Computed values

Al4PAs2Sb (Pmm2), +2% biaxial strain in the (001) plane; r2SCAN meta-GGA; mean electron effective mass: 0.31 m_e
Bi2FeAlO6 (Pmm2), +2% biaxial strain in the (001) plane; rev-vdW-DF2 (remark: not the ground state; doubtful); mean electron effective mass: 2.28 m_e
Ba2H3NO6 (P-62m), constrained to the Sr2H3NO6 lattice; DFT (PBEsol); mean electron effective mass: 3.21 m_e
SnHfSi2O8 (Imm2), (001) plane strained biaxially by +1.6%, remaining dimensions unchanged; r2SCAN meta-GGA; mean electron effective mass: 0.35 m_e
Zn3O2S (Imm2), under 12 GPa; DFT-LDA; mean electron effective mass: 0.18 m_e
WMoSe2Te2 (P-6m2); r2SCAN+D3(BJ); mean electron effective mass: 0.64 m_e
ordered Sn0.5Si0.5O2 (P21); PBEsol+D3(BJ); mean electron effective mass: 0.59 m_e
BaCaMg4Bi4 (P2/m); DFT (PBEsol); mean electron effective mass: 0.04 m_e
Sc2GaN3 (P-3m1), +2.4% biaxial strain in the (0001) plane, other dimensions held; DFT (PBEsol); mean electron effective mass: 0.40 m_e
Ge2SiN4 (Cc), biaxial ε_∥ = -1.5%, (001) plane; PBE+D3; mean electron effective mass: 0.31 m_e
Mg2ZnO3 (P-3m1), biaxial ε_∥ = +1%, (11-20) plane; DFT (PBEsol); mean electron effective mass: 0.30 m_e
ZnZrCSe (P3m1); vdW-DF; mean electron effective mass: 1.08 m_e
rock-salt KBr (Fm-3m), at 1 GPa; DFT-LDA; mean electron effective mass: 0.34 m_e; vs measured: KBr (rock salt, Fm-3m) at ambient pressure: electron mass = 0.71 m_e (polaron mass)
ScAl3N4 (Cm); LAK; mean electron effective mass: 1.12 m_e
Mo4S7Se (Cm); r2SCAN+D3(BJ) (remark: doubtful); mean electron effective mass: 0.64 m_e
La2ScAlO6 (I4/m); DFT (PBE); mean electron effective mass: 0.68 m_e
perovskite magnesium metagermanate (Pnma), -1.5% strain applied along the [001] axis; PBE+D3; mean electron effective mass: 0.36 m_e
Cd3BeS2Se2 (P3m1); SCAN; mean electron effective mass: 0.16 m_e
ordered W0.5Mo0.5Se2 (P-6m2), biaxial ε_∥ = +2.4%, (0001) plane; rev-vdW-DF2; mean electron effective mass: 0.75 m_e
Al2AsSb (P-4m2), -1% uniaxial strain along [100]; r2SCAN meta-GGA; mean electron effective mass: 0.19 m_e
Ba2ZrSnO6 (P4/mmm); DFT (PBEsol); mean electron effective mass: 0.31 m_e
LiZn3SbO6 (R-3c); DFT (PBE); mean electron effective mass: 0.20 m_e
TiZr2SiO8 (I-4); DFT-LDA; mean electron effective mass: 2.16 m_e
germanium difluoride (Pnma); revPBE+D3(BJ); mean electron effective mass: 1.03 m_e
BaSrSnTiO6 (Pmmm), [001] axis strained by +1.5%, remaining dimensions unchanged; DFT (PBEsol); mean electron effective mass: 0.39 m_e
Hf2ZrSnSe8 (I-42m); mBJ; mean electron effective mass: 0.66 m_e
6H-SiC (P63mc), -0.8% biaxial strain in the (0001) plane; DFT (PBEsol); mean electron effective mass: 0.50 m_e; vs measured: unstrained SiC (6H, P63mc): electron mass = 0.69 m_e
Ba7CaHf8O24 (Pm-3m); DFT (PBEsol); mean electron effective mass: 0.47 m_e
SnCdSe2 (R3m); DFT-LDA; mean electron effective mass: 0.13 m_e
nantokite (copper(I) chloride); GFN1-xTB (tight binding); mean electron effective mass: 0.41 m_e; vs measured: electron mass = 0.5 m_e (quoted handbook value)
ordered Mg0.4Zn0.6O (R3m), -2% strain applied along the [0001] axis; PBEsol+D3; mean electron effective mass: 0.22 m_e
AsScSeTe2 (R3m); PBE+D3(BJ) (remark: doubtful: the gap is so narrow that the bands may be inverted); mean electron effective mass: 0.46 m_e